Q: What does r2SCAN+rVV10 give for AuSeBr in Pnma?
A: The dE_g/dP is -59.9 meV/GPa, the calculated volume deformation potential of the band gap aV is 1.79 eV, the calculated rate of change of the minimum vertical gap with the natural logarithm of volume is -0.42 eV and the bulk modulus of elasticity is 29.9 GPa.

Q: What does r2SCAN+U give for CaMg2VF8 in Cmmm?
A: The dE_g/dP is 11.9 meV/GPa, the calculated volume deformation potential of the band gap aV is -1.13 eV, the calculated rate of change of the minimum vertical gap with the natural logarithm of volume is -1.13 eV, the volume scaling exponent of the magnetic moment is 0.01 and the bulk modulus of elasticity is 95.7 GPa.

Q: What does DFT-r2SCAN give for SrPbSiO4 in P212121?
A: The dE_g/dP is -11.1 meV/GPa, the calculated volume deformation potential of the band gap aV is 0.79 eV, the calculated rate of change of the minimum vertical gap with the natural logarithm of volume is -0.38 eV and the bulk modulus of elasticity is 71.4 GPa.

Task: estimate the DFT-r2SCAN result for Bi(SO4)F in C2/m.
Answer: dE_g/dP 60.2 meV/GPa, calculated volume deformation potential of the band gap aV -4.00 eV and bulk modulus of elasticity 66.3 GPa

Q: What does r2SCAN+rVV10 give for K4SnTe2Se2 in Pnma?
A: The dE_g/dP is -37.8 meV/GPa, the calculated volume deformation potential of the band gap aV is 0.55 eV, the calculated rate of change of the minimum vertical gap with the natural logarithm of volume is 0.55 eV and the bulk modulus of elasticity is 14.5 GPa.

Q: What does r2SCAN+U give for BaNi(SO4)2 in C2/m?
A: The dE_g/dP is 15.6 meV/GPa, the calculated volume deformation potential of the band gap aV is -0.75 eV, the calculated rate of change of the minimum vertical gap with the natural logarithm of volume is -0.89 eV, the volume scaling exponent of the magnetic moment is 0.00 and the bulk modulus of elasticity is 48.2 GPa.

Task: estimate the DFT-r2SCAN result for Pb2RhF7 in P21/c.
Answer: dE_g/dP -4.8 meV/GPa, calculated volume deformation potential of the band gap aV 0.28 eV, calculated rate of change of the minimum vertical gap with the natural logarithm of volume 0.28 eV and bulk modulus of elasticity 58.0 GPa

Q: What does DFT-r2SCAN give for Li2CaHfF8 in I-4?
A: The dE_g/dP is 25.6 meV/GPa, the calculated volume deformation potential of the band gap aV is -2.12 eV, the calculated rate of change of the minimum vertical gap with the natural logarithm of volume is -2.25 eV and the bulk modulus of elasticity is 82.6 GPa.

Task: estimate the DFT-r2SCAN result for CoCr2SeS3 in Imm2.
Answer: dE_g/dP -38.6 meV/GPa, calculated volume deformation potential of the band gap aV 3.39 eV, calculated rate of change of the minimum vertical gap with the natural logarithm of volume 2.23 eV, volume scaling exponent of the magnetic moment 0.52 and bulk modulus of elasticity 87.8 GPa

Q: What does DFT-r2SCAN give for La2ScGaO6 in P21/c?
A: The dE_g/dP is 11.4 meV/GPa, the calculated volume deformation potential of the band gap aV is -1.98 eV, the calculated rate of change of the minimum vertical gap with the natural logarithm of volume is -1.98 eV and the bulk modulus of elasticity is 173 GPa.

Task: estimate the DFT-r2SCAN result for phenakite-type Li2SeO4.
Answer: dE_g/dP 44.9 meV/GPa, calculated volume deformation potential of the band gap aV -2.30 eV, calculated rate of change of the minimum vertical gap with the natural logarithm of volume -2.41 eV and bulk modulus of elasticity 51.2 GPa

Task: estimate the DFT-r2SCAN result for K2Be(SO4)2·2H2O in P21/c.
Answer: dE_g/dP 135 meV/GPa, calculated volume deformation potential of the band gap aV -4.04 eV, calculated rate of change of the minimum vertical gap with the natural logarithm of volume -4.09 eV and bulk modulus of elasticity 29.9 GPa

Task: estimate the r2SCAN+rVV10 result for C28H22N2O18Sm2 in P-1 (remark: 4f levels left out).
Answer: dE_g/dP -7.1 meV/GPa, calculated volume deformation potential of the band gap aV 0.19 eV, calculated rate of change of the minimum vertical gap with the natural logarithm of volume -0.22 eV and bulk modulus of elasticity 27.1 GPa

Q: What does r2SCAN+rVV10 give for C13H14BrN3O2 in P-1?
A: The dE_g/dP is -32.4 meV/GPa, the calculated volume deformation potential of the band gap aV is 0.46 eV, the calculated rate of change of the minimum vertical gap with the natural logarithm of volume is 0.14 eV and the bulk modulus of elasticity is 14.2 GPa.

Q: What does r2SCAN+U give for MnCrVO4 in Imma?
A: The dE_g/dP is -8.1 meV/GPa, the calculated volume deformation potential of the band gap aV is 1.47 eV, the calculated rate of change of the minimum vertical gap with the natural logarithm of volume is 0.98 eV, the volume scaling exponent of the magnetic moment is 0.20 and the bulk modulus of elasticity is 183 GPa.

Q: What does r2SCAN+U give for Sr2CrTaO6 in I4/m?
A: The dE_g/dP is -16.9 meV/GPa, the calculated volume deformation potential of the band gap aV is 3.05 eV, the calculated rate of change of the minimum vertical gap with the natural logarithm of volume is 2.58 eV, the volume scaling exponent of the magnetic moment is 0.19 and the bulk modulus of elasticity is 181 GPa.

Q: What does DFT-r2SCAN give for BaSnF4 in Amm2?
A: The dE_g/dP is -83.4 meV/GPa, the calculated volume deformation potential of the band gap aV is 3.44 eV and the bulk modulus of elasticity is 41.2 GPa.

Task: estimate the DFT-r2SCAN result for NaBa4CuO4(CO3)2 in I-42m.
Answer: dE_g/dP 24.3 meV/GPa, calculated volume deformation potential of the band gap aV -1.86 eV, calculated rate of change of the minimum vertical gap with the natural logarithm of volume -1.99 eV and bulk modulus of elasticity 76.8 GPa

Task: estimate the r2SCAN+rVV10 result for AgPd2F11 in Ibam.
Answer: dE_g/dP -1.9 meV/GPa, calculated volume deformation potential of the band gap aV 0.03 eV, calculated rate of change of the minimum vertical gap with the natural logarithm of volume 0.29 eV and bulk modulus of elasticity 18.3 GPa

Q: What does DFT-r2SCAN give for Ba2Ag2F7 in C2/m?
A: The dE_g/dP is -20.6 meV/GPa, the calculated volume deformation potential of the band gap aV is 0.79 eV, the calculated rate of change of the minimum vertical gap with the natural logarithm of volume is 0.84 eV, the volume scaling exponent of the magnetic moment is 0.12 and the bulk modulus of elasticity is 38.5 GPa.

Experiment gives Ga2S3 (Cc) a bulk modulus of 47 GPa (powder, high-pressure X-ray diffraction).
Q: What does DFT-r2SCAN give for monoclinic Ga2S3 in Cc?
A: The dE_g/dP is 58.2 meV/GPa, the calculated volume deformation potential of the band gap aV is -2.11 eV, the calculated rate of change of the minimum vertical gap with the natural logarithm of volume is -2.11 eV and the bulk modulus of elasticity is 36.3 GPa.

Task: estimate the r2SCAN+U result for CoSeO4·H2O in C2/c.
Answer: dE_g/dP -2.2 meV/GPa, calculated volume deformation potential of the band gap aV 0.11 eV, calculated rate of change of the minimum vertical gap with the natural logarithm of volume 0.11 eV, volume scaling exponent of the magnetic moment 0.01 and bulk modulus of elasticity 50.5 GPa

Task: estimate the DFT-r2SCAN result for NiSi64 in P-43m.
Answer: dE_g/dP -6.7 meV/GPa, calculated volume deformation potential of the band gap aV 0.65 eV and bulk modulus of elasticity 98.0 GPa

Q: What does r2SCAN+U give for Sr2AlMoO6 in I4/mmm?
A: The dE_g/dP is -8.2 meV/GPa, the calculated volume deformation potential of the band gap aV is 1.51 eV, the calculated rate of change of the minimum vertical gap with the natural logarithm of volume is 1.51 eV, the volume scaling exponent of the magnetic moment is 0.41 and the bulk modulus of elasticity is 185 GPa.

When ScAlO3 (GdFeO3-type perovskite, Pnma) is measured, the bulk modulus is 218 GPa (isothermal, from high-pressure compression).
Q: What does DFT-r2SCAN give for ScAlO3 in R-3?
A: The dE_g/dP is 14.4 meV/GPa, the calculated volume deformation potential of the band gap aV is -3.10 eV, the calculated rate of change of the minimum vertical gap with the natural logarithm of volume is -3.13 eV and the bulk modulus of elasticity is 216 GPa.

Task: estimate the DFT-r2SCAN result for CaYP7O20 in C2/c.
Answer: dE_g/dP 59.2 meV/GPa, calculated volume deformation potential of the band gap aV -2.54 eV and bulk modulus of elasticity 42.9 GPa

Q: What does DFT-r2SCAN give for LaCrSe3 in Pnma?
A: The dE_g/dP is -18.3 meV/GPa, the calculated volume deformation potential of the band gap aV is 1.37 eV, the calculated rate of change of the minimum vertical gap with the natural logarithm of volume is 1.37 eV, the volume scaling exponent of the magnetic moment is 0.42 and the bulk modulus of elasticity is 74.6 GPa.

Q: What does DFT-r2SCAN give for Ca3B2N4 in Pnnm?
A: The dE_g/dP is 28.3 meV/GPa, the calculated volume deformation potential of the band gap aV is -2.64 eV and the bulk modulus of elasticity is 93.1 GPa.

Q: What does DFT-r2SCAN give for BiGaTeO6 in P-31c?
A: The dE_g/dP is 12.0 meV/GPa, the calculated volume deformation potential of the band gap aV is -1.77 eV, the calculated rate of change of the minimum vertical gap with the natural logarithm of volume is -1.75 eV and the bulk modulus of elasticity is 147 GPa.

Q: What does DFT-r2SCAN give for FrAuH3 in I4/mmm?
A: The dE_g/dP is -179 meV/GPa, the calculated volume deformation potential of the band gap aV is 2.42 eV, the calculated rate of change of the minimum vertical gap with the natural logarithm of volume is 2.20 eV and the bulk modulus of elasticity is 13.5 GPa.

Q: What does DFT-r2SCAN give for LuFeH5 in Cmcm?
A: The dE_g/dP is 0.9 meV/GPa, the calculated volume deformation potential of the band gap aV is -0.09 eV, the calculated rate of change of the minimum vertical gap with the natural logarithm of volume is -0.19 eV and the bulk modulus of elasticity is 93.7 GPa.

Q: What does r2SCAN+rVV10 give for AgB2AsO6 in C2/c?
A: The dE_g/dP is 78.1 meV/GPa, the calculated volume deformation potential of the band gap aV is -3.08 eV, the calculated rate of change of the minimum vertical gap with the natural logarithm of volume is -2.92 eV and the bulk modulus of elasticity is 39.5 GPa.